DFT results

formula, symmetry, case, functional, remark, result, experimental value
BN, Fmm2, under biaxial strain of -1.5% in the (010) plane, rev-vdW-DF2, -, strain energy 14.04 meV/atom; half-trace of the in-plane stress tensor (compression negative) -17.22 GPa, -
V2MoB6, R-3m, -, revPBE, doubtful: it includes the strain energy of another functional's geometry, E_f -0.59 eV per atom, -
LaAl2Ge2, P-3m1, -, r2SCAN meta-GGA, -, volume per atom 22.5 Å³/atom, volume 22.43 Å³/atom (diffraction)
SrPbTe2, P4/mmm, -, PET-OMAD-S (machine-learned potential), doubtful: the cell and its end members may not have kept one structure, excess enthalpy over a mechanical mixture of Fm-3m SrTe and Fm-3m PbTe 6.562 meV/atom, -
NiAgIr2, P4/mmm, on the lattice of NiAgCu2, DFT-LDA, -, net magnetic moment μ 0.00 μ_B/atom, -
Cu3Au-type HfIr3, -, under biaxial strain of +2.4% in the (001) plane, DFT (PBEsol), -, room-temperature resistivity 11.2 μΩ-cm, -
TiTaC2, P4/mmm, -, r2SCAN meta-GGA, -, "direction-averaged resistivity scaling figure of merit (ρ_0λ) 9.434 10⁻¹⁶ Ω m²; ab-plane ρ × λ 9.507 10⁻¹⁶ Ω m²; ρλ along the c-axis 9.290 10⁻¹⁶ Ω m²; ν_VRH 0.198; speed of sound (longitudinal, polycrystalline) 7.878 km s⁻¹; transverse sound velocity v_t of the polycrystalline aggregate 4.835 km s⁻¹", -
NaCl-type LiH, -, -, PET-OMAD-S (machine-learned potential), -, bulk modulus B 37 GPa, bulk modulus 32.35 GPa (from measured elastic constants)
C15 LaMg2, -, -, r2SCAN meta-GGA, -, room-temperature resistivity 53.4 μΩ-cm, -
Hf3NbB8, P6/mmm, -, DFT (PBEsol), -, density of states N(E) averaged over approximately E_F ± 0.4 eV 0.172 states/eV per atom; Voigt–Reuss–Hill shear modulus 243.0 GPa; isotropic Young's modulus in the Voigt–Reuss–Hill (VRH) scheme 562.6 GPa; elastic stiffness constant C11 618.4 GPa; elastic stiffness constant C12 81.13 GPa; elastic stiffness constant C13 155.8 GPa, -
hcp Ru, P63/mmc, at 9 GPa, DFT (PBEsol), -, bulk modulus B 394 GPa, Ru (P63/mmc) at ambient pressure: bulk modulus 321 GPa
YBi2O4Cl, P4/mmm, -, HSE06@PBE, -, theoretical min. direct gap 2.770 eV, -
C, R-3m, +2.4% biaxial strain in the (0001) plane, rev-vdW-DF2, -, lattice constant a 2.524 Å; c-axis length 20.38 Å; mass density 2.129 g/cm³; average distance from each atom to its closest neighbor 1.457 Å; smallest first-neighbour distance of carbon 1.457 Å; longest C bond length in the first coordination shell 1.457 Å, "unstrained C (graphite, P63/mmc): density 2.25 g/cm³ (fibre)"
La2O2Se, P-3m1, -, HSE06@PBE, -, theoretical band-gap energy 3.50 eV, -
CsO3Br, R3m, -, HSE06@PBE, -, theoretical band-gap energy 5.50 eV, -
AlSb, -, under biaxial strain of +1% in the (001) plane, PET-OMat-S (machine-learned potential), -, strain energy 1.294 meV/atom; half-trace of the in-plane stress tensor (compression negative) 0.711 GPa, -
Bi2O2Se, I4/mmm, under biaxial strain of +0.75% in the (001) plane, PBE+D4, -, electron band mass 0.15 m₀, "unstrained Bi2O2Se (I4/mmm): electron mass 0.13 m_e (in the basal plane, Shubnikov-de Haas oscillations)"
NaAlSi, P4/nmm, -, revPBE+D3(BJ), doubtful: it includes the strain energy of another functional's geometry, E_f -0.07 eV per atom, -
niccolite (NiAs), -, -, WC, -, density of states N(E) averaged over approximately E_F ± 0.2 eV 0.559 states/eV per atom; Fermi-surface average of v_F 5.790 10⁵ m/s, -
B1 CaSe, -, -, HSE06 hybrid DFT, -, theoretical min. direct gap 4.098 eV, "smallest direct gap 4.9 eV (NaCl type, single crystal, 2 K, direct gap at X point)"
LiF, -, at 3 gigapascals, WC, doubtful, hole eff. mass (directional harmonic avg.) 2.295 m₀, -
AlN, -, -, PBE+D3(BJ), -, hole eff. mass (directional harmonic avg.) 0.666 m₀, -
half-Heusler NbFeSb, -, at 3 gigapascals, DFT (PBEsol), -, Voigt–Reuss–Hill shear modulus 91.21 GPa; isotropic Young's modulus in the Voigt–Reuss–Hill (VRH) scheme 237.1 GPa; elastic stiffness constant C11 362.3 GPa; elastic stiffness constant C12 115.3 GPa; elastic stiffness constant C44 74.32 GPa, -
Pt, -, -, DFT (PBE), -, density of states N(E) averaged over approximately E_F ± 0.2 eV 1.778 states/eV per atom; Fermi-surface average of v_F 4.301 10⁵ m/s, -
hexagonal ZnS, -, -, DFT (PBEsol), -, mass density 4.206 g/cm³; average distance from each atom to its closest neighbor 2.319 Å; lattice constant a 3.783 Å; c-axis length 6.208 Å; average of the 4 shortest interatomic distances from the Zn site 2.320 Å, "density 4.09 g/cm³ (wurtzite 2H, X-ray density), a = 3.82, c = 6.26 Å (wurtzite, 300 K)"
sulvanite-type Cu3VSe4, -, -, PET-OMAD-S (machine-learned potential), -, volume per atom 20.9 Å³/atom, -
NbVCN, P3m1, -, DFT (PBE), -, volume per atom 10.2 Å³/atom, -
Y3PbC, Pm-3m, -, SCAN, -, density of states N(E) averaged over approximately E_F ± 0.2 eV 0.436 states/eV per atom, -
alpha-Sc, -, -, DFT (PBEsol), -, density of states N(E) averaged over approximately E_F ± 0.2 eV 1.937 states/eV per atom; Fermi-surface average of v_F 2.357 10⁵ m/s; Voigt–Reuss–Hill shear modulus 34.45 GPa; isotropic Young's modulus in the Voigt–Reuss–Hill (VRH) scheme 86.10 GPa; elastic stiffness constant C11 106.7 GPa; elastic stiffness constant C12 38.97 GPa, "shear modulus 29.1 GPa (CRC handbook value), Young's modulus 75.2 GPa (α, hcp, 300 K), C11 98.1 GPa (α, close-packed hexagonal, single crystal, 300 K), C12 45.7 GPa (α, close-packed hexagonal, single crystal, 300 K)"
SrMg2N2, P-3m1, -0.8% biaxial strain in the (0001) plane, DFT (PBE), doubtful: the cell isn't fully relaxed, electron band mass 0.17 m₀, -
TlYTe2, R-3m, cell parameters taken from TlSbTe2, PBE0, -, theoretical band-gap energy 1.24 eV, -
cubic BP, -, "[001] axis strained by +2.4%, remaining dimensions unchanged", DFT-LDA, -, hole eff. mass (directional harmonic avg.) 0.278 m₀; strain energy 6.933 meV/atom; tension-positive uniaxial stress 8.391 GPa, -